Simulation summary

HSE06 gives Ag1 Mg1 Sb1 [F4̄3m, No. 216] a density of states within about 0.2 eV of the Fermi level of 0.117 states/eV per atom.

HISS gives Ag2 Cu3 In1 [P6̄2m, No. 189] a density of states within about 0.2 eV of the Fermi level of 0.236 states/eV per atom.

HSE06 gives Ba1 La1 P2 Pd2 [P3̄m1, No. 164] (at 6 GPa) a density of states within about 0.2 eV of the Fermi level of 0.207 states/eV per atom.

LDA gives S2 Se1 Te1 Zr2 [P3m1, No. 156] a density of states within about 0.2 eV of the Fermi level of 0.226 states/eV per atom.

TASK predicts that KAs [Cmcm] has a density of states within about 0.2 eV of the Fermi level of 0.382 states/eV per atom.

rSCAN gives Si2 V1 [Fm3̄m, No. 225] a density of states within about 0.2 eV of the Fermi level of 0.854 states/eV per atom and a mean Fermi velocity of 4.146 10⁵ m/s.

MS-PBEl predicts that Hf1 Pt3 [Pm3̄m, No. 221] (at the lattice parameters of TiPt₃) has a density of states within about 0.2 eV of the Fermi level of 0.053 states/eV per atom.

WC gives HfSb2 [P4/nmm] (+4.5% shear strain between [110] and [001]) a density of states within about 0.2 eV of the Fermi level of 0.349 states/eV per atom.

HSE06 gives Fe2 Si1 [P3̄m1, No. 164] ([0001], [112̄0] shear strain component = +2.25%) a density of states within about 0.2 eV of the Fermi level of 0.353 states/eV per atom, a spin polarisation near the Fermi level of -41.97 % and a largest spin moment on one atom of 3.095 μB.

r2SCAN+rVV10 predicts that Hf1 Se2 Te2 Ti1 [P3̄m1, No. 164] has a density of states within about 0.2 eV of the Fermi level of 0.409 states/eV per atom.

LDA+SOC gives P2 Ta1 V1 [Imm2, No. 44] (at the lattice parameters of VMoP₂) a density of states within about 0.2 eV of the Fermi level of 0.208 states/eV per atom and a mean Fermi velocity of 2.631 10⁵ m/s.

LDA gives Ba1 F6 Ir1 [R3̄m, No. 166] (biaxial ε_∥ = +0.75%, (112̄0) plane) a density of states within about 0.2 eV of the Fermi level of 0.963 states/eV per atom, a spin polarisation near the Fermi level of -92.29 % and a largest spin moment on one atom of 0.677 μB.

HSE06 gives SnCSi [P-3m1] a density of states within about 0.2 eV of the Fermi level of 0.024 states/eV per atom, a shear modulus (Hill average) of 79.86 GPa, a Young's modulus (Hill average) of 194.8 GPa, an elastic constant C11 of 237.8 GPa, an elastic constant C12 of 61.68 GPa and an elastic constant C13 of 43.39 GPa.

r2SCAN predicts that Ba1 Ga2 Ge2 Sr1 [P4mm, No. 99] has a density of states within about 0.2 eV of the Fermi level of 0.315 states/eV per atom, a Drude plasma energy (mean over directions) of 4.970 eV, a Drude plasma energy (in the basal plane) of 6.048 eV, a Drude plasma energy (along c) of 0.972 eV, a resistivity times mean free path, ρλ (mean over directions) of 21.37 10⁻¹⁶ Ω m² and a resistivity times mean free path, ρλ (in the basal plane) of 14.80 10⁻¹⁶ Ω m².

HSE06 predicts that Au3 Fe1 [Pmmn, No. 59] has a density of states within about 0.2 eV of the Fermi level of 0.269 states/eV per atom, a spin polarisation near the Fermi level of -3.96 % and a largest spin moment on one atom of 3.634 μB. In experiments on Au3 Fe1 (alloy, Fm-3m), the ordered moment is 3 μB (for Fe, SQUID magnetometry).

r2SCAN+SOC predicts that Hf1 Sn1 V1 [I4/mmm, No. 139] has a density of states within about 0.2 eV of the Fermi level of 0.560 states/eV per atom.

PBEsol+SOC predicts that Hf4CoAg [P4/mmm] has a density of states within about 0.2 eV of the Fermi level of 0.634 states/eV per atom, a largest spin moment on one atom of 0.623 μB and a largest orbital moment on one atom, in size of 0.045 μB.

PBEsol predicts that B4 Ir1 [R3̄m, No. 166] (at the lattice parameters of NiB₄) has a density of states within about 0.2 eV of the Fermi level of 0.333 states/eV per atom, a Drude plasma energy (mean over directions) of 4.900 eV, a Drude plasma energy (in the basal plane) of 4.674 eV, a Drude plasma energy (along c) of 5.323 eV, a resistivity times mean free path, ρλ (mean over directions) of 10.56 10⁻¹⁶ Ω m² and a resistivity times mean free path, ρλ (in the basal plane) of 11.21 10⁻¹⁶ Ω m².

MS0 gives YHfGe [P4/nmm] a density of states within about 0.2 eV of the Fermi level of 0.730 states/eV per atom.

PBEsol gives Hf2 N3 Ti2 [I4/mmm, No. 139] a density of states within about 0.2 eV of the Fermi level of 0.563 states/eV per atom, a shear modulus (Hill average) of 125.5 GPa, a Young's modulus (Hill average) of 319.1 GPa, an elastic constant C11 of 437.8 GPa, an elastic constant C12 of 170.3 GPa and an elastic constant C13 of 133.0 GPa.

HSE06 gives Hf1 Sn2 Te6 [C2/m, No. 12] a density of states within about 0.2 eV of the Fermi level of 0.546 states/eV per atom.

optB88-vdW gives LaNiGe2Si [I4mm] a density of states within about 0.2 eV of the Fermi level of 0.257 states/eV per atom.

HSE06 gives Al1 Ba1 Ca1 Cu1 [R3m, No. 160] a density of states within about 0.2 eV of the Fermi level of 0.682 states/eV per atom and a mean Fermi velocity of 3.903 10⁵ m/s.

mBEEF predicts that C1 In1 Mo2 [P6̄m2, No. 187] has a density of states within about 0.2 eV of the Fermi level of 0.530 states/eV per atom and a mean Fermi velocity of 3.969 10⁵ m/s.

r2SCAN gives NiAs-type AlAs (biaxial ε_∥ = +2.4%, (0001) plane) a density of states within about 0.2 eV of the Fermi level of 0.121 states/eV per atom, an energy relative to the unstrained cell of 11.85 meV/atom and a mean in-plane stress, positive in tension of 4.348 GPa.

PBEsol predicts that CdTe [P63/mmc] has a density of states within about 0.2 eV of the Fermi level of 0.245 states/eV per atom, a mean Fermi velocity of 4.881 10⁵ m/s, a shear modulus (Hill average) of 11.24 GPa, a Young's modulus (Hill average) of 31.60 GPa, an elastic constant C11 of 68.90 GPa and an elastic constant C12 of 49.11 GPa. Measurements on CdTe (F-43m) find a shear modulus of 13.9 GPa (polycrystal). Measurements on CdTe (zincblende, F-43m) find a Young's modulus of 37 GPa.

BEEF-vdW gives Zr3IrAu2Zn3 [P-62m] a density of states within about 0.2 eV of the Fermi level of 0.701 states/eV per atom.

HSE06 predicts that Pt3 Ta1 [Pm3̄m, No. 221] (at the lattice parameters of TaRu₃) has a density of states within about 0.2 eV of the Fermi level of 0.908 states/eV per atom and a mean Fermi velocity of 3.402 10⁵ m/s.

HSE06 gives HfV3P2 [I4mm] (+1.5% biaxial strain in the (110) plane, other dimensions held) a density of states within about 0.2 eV of the Fermi level of 0.485 states/eV per atom, an energy relative to the unstrained cell of 9.882 meV/atom and a mean in-plane stress, positive in tension of 7.352 GPa.

optB88-vdW gives Hf3 In1 Zn2 [P4/mmm, No. 123] (+1% axial strain in the [001] direction) a density of states within about 0.2 eV of the Fermi level of 0.766 states/eV per atom.

PBEsol gives Au2 Pd1 Zn2 [R3̄m, No. 166] (at 1.5 GPa) a density of states within about 0.2 eV of the Fermi level of 0.219 states/eV per atom.

WC predicts that In1 Pt2 Zn1 [Pmm2, No. 25] (at the lattice parameters of MgPt₂In) has a density of states within about 0.2 eV of the Fermi level of 0.294 states/eV per atom and a mean Fermi velocity of 10.07 10⁵ m/s.